Computed values

In the lab, Mn3NiN (Pm-3m) shows a volume of 11.74 Å³/atom (diffraction).
Task: estimate the r2SCAN result for manganese nickel nitride antiperovskite.
Answer: cell volume per atom 12 A^3/atom

In experiments on Lu2Pd2Pb (P4/mbm), the volume is 21.07 Å³/atom (diffraction).
Task: estimate the r2SCAN result for Lu2Pd2Pb intermetallic [P4/mbm, tetragonal].
Answer: cell volume per atom 21 A^3/atom